Computed values

r2SCAN+rVV10 predicts that As2O (Pmmn) has a computed bandgap energy of 0.00 eV.
HSE06 hybrid DFT gives orthorhombic tripotassium tetrathiovanadate (Cmc2$_1$, orthorhombic) a computed smallest direct band-gap energy E$_g$,dir of 2.54 eV.
rev-vdW-DF2 predicts that tetragonal hypochlorous anhydride (I4$_1$/amd, tetragonal) has a crystal density of 2.30 g/cm³.
DD-RSH-CAM with spin-orbit coupling predicts that Ge2SeS (R3m) has a computed bandgap energy of 0.42 eV. Experiment gives Ge2SeS (alloy, Pnma) a band gap of 1.28 eV (optical absorption).